## Hf2Ta6SiGe3 (C2)
r²SCAN+rVV10 results
R at 589 nm: 49.73 %
n(589 nm): 3.682
k at 589 nm: 2.717
n(193 nm): 2.568
k at 193 nm: 2.079

## Rh4Zn3As (I4/mmm), at the lattice parameters of Rh4Zn3Sb
optB86b-vdW results
computed energy band gap: 0.00 eV

## Ba2GaVO6 (Fm-3m)
GGA-PBEsol results
softest optical mode frequency at q = 0 (negative if unstable): 134.8 cm^-1

## ordered Al0.25In0.75Se (P1), ordered P1 structure with 50% unlike-atom pairs
r²SCAN-L results
remark: doubtful: it includes the strain energy of another functional's geometry
ΔEf: -0.69 eV per atom

## In4B2Sb3As3 (P-4m2)
GGA-PBEsol results
bulk elastic modulus: 61 GPa

## HfMnIrGe (F-43m), on the lattice of TiMnIrGe
r²SCAN results
computed energy band gap: 0.87 eV

## NbMo3Se7Te (P3m1)
r²SCAN results
remark: doubtful: it includes the strain energy of another functional's geometry
ΔEf: -0.74 eV per atom

## Sc2AuGa3 (P3m1)
PET-MAD-S 1.6 (machine-learned potential) results
bulk elastic modulus: 89 GPa

## NaNbO3 (P4mm), [001], [110] shear strain component = +1.8%
r²SCAN results
me*: 0.49 m₀

## CsNiF3 (Pm-3m)
TASK results
remark: not the ground state
largest atomic spin magnetic moment: 1.826 μ_B
expt.: CsNiF3 (P63/mmc): ordered moment 2.26 μB (for Ni, neutron diffraction)

## Mn5Pt4Au (P4/mmm), magnetic ordering: ferromagnetic
GGA-PBEsol results
magnetic moment per atom: 2.13 μ_B/atom

## Rh5Ni3 (I-4m2)
MACE-MPA-0 (machine-learned potential) results
second-order elastic constant C44: 133.1 GPa
Poisson's ratio (Voigt–Reuss–Hill average): 0.303
longitudinal wave speed cL in a polycrystal: 5.919 km/s
S-wave velocity of the polycrystalline material: 3.144 km/s
θD from elastic constants: 442.9 K

## Mg5CrNi2O8 (P4/mmm)
GGA-PBEsol results
softest optical mode frequency at q = 0 (negative if unstable): 142.5 cm^-1

## beta-PbO, -1% axial strain in the [010] direction
DD-RSH-CAM results
optical absorption threshold at 10 per micron: 3.809 eV
R at 589 nm: 18.73 %
n(589 nm): 2.526
k at 589 nm: 0.000
n(193 nm): 1.990
k at 193 nm: 1.655
expt.: unstrained PbO (Pbcm): refractive index 2.61 (mineral optics)

## CoCu3Al6 (P3m1)
HSE results
ΔEf: -0.27 eV per atom

## akimotoite (MgSiO3) (R-3), -4.5% uniaxial strain along [1-100], other dimensions held
r²SCAN results
harmonic mean of the directional hole effective masses: 1.449 m₀
E(ε) − E(0): 28.85 meV per atom
applied uniaxial stress (σ > 0 for tension): -23.69 GPa

## Ta3NbN5 (Cm)
OFR2 results
near-Fermi-level density of states (DOS, window half-width ≈ 0.2 eV): 0.184 states/eV per atom

## Ga2S2Te (R-3m), -1% biaxial strain in the (0001) plane
r²SCAN+D3(BJ) results
near-Fermi-level density of states (DOS, window half-width ≈ 0.2 eV): 0.216 states/eV per atom
E(ε) − E(0): 2.290 meV per atom
average in-plane stress (tensile positive): -1.685 GPa

## Cs6OTe2 (P-3m1), at a pressure of 0.5 GPa
mTASK results
optical absorption threshold at 10 per micron: 5.080 eV
R at 589 nm: 8.169 %
n(589 nm): 1.800
k at 589 nm: 0.000
n(193 nm): 2.067
k at 193 nm: 0.978

## Os4FeGa5 (P4/mmm)
GGA-PBEsol results
ΔEf: 0.04 eV per atom

## Sr3MnFeO7 (Cmmm)
r²SCAN+rVV10 results
near-Fermi-level density of states (DOS, window half-width ≈ 0.4 eV): 0.107 states/eV per atom
spin polarization near the Fermi level: 78.21 %
largest atomic spin magnetic moment: 3.247 μ_B

## BaCaAsH (P6_3mc)
LAK results
volume per atom: 29.3 Å³/atom

## WTiMo2S8 (Imm2), +0.8% axial strain in the [001] direction
r²SCAN+D3(BJ) results
near-Fermi-level density of states (DOS, window half-width ≈ 0.4 eV): 0.252 states/eV per atom
E(ε) − E(0): 0.659 meV per atom
applied uniaxial stress (σ > 0 for tension): 1.615 GPa

## CrPt2Cu (P4/mmm)
GGA-PBEsol results
bulk elastic modulus: 230 GPa

## ZnN6 (C2), +1.6% equibiaxial strain in (010)
GGA-PBEsol results
remark: doubtful
me*: 1.27 m₀

## Si3Ge5 (R3m)
GFN1-xTB (tight binding) results
volume per atom: 23.4 Å³/atom

## KMnF3 (I4/mcm), +3% axial strain in the [001] direction
HSE results
remark: not the ground state
magnetic moment per atom: 1.00 μ_B/atom

## MgPb2SnTe4 (P2/m)
MACE-MPA-0 (machine-learned potential) results
volume per atom: 32.6 Å³/atom

## Cs2BaPb2Te4 (C2/m)
HSE results
computed energy band gap: 1.38 eV

## MoAl2 (P6_422)
EAM (force field) results
remark: without LO-TO splitting
highest phonon wavenumber at q = 0 (without LO–TO splitting): 296 cm^-1

## AlGa2N2P (P3m1)
r²SCAN results
ΔEf: -0.65 eV per atom

## Cu3AsS4 (Fmm2)
r²SCAN+D4 results
remark: doubtful: the gap is so narrow that the bands may be crossed or inverted
computed energy band gap: 0.04 eV
expt.: Cu3AsS4 (phase not stated): band gap 1.24 eV (298 K)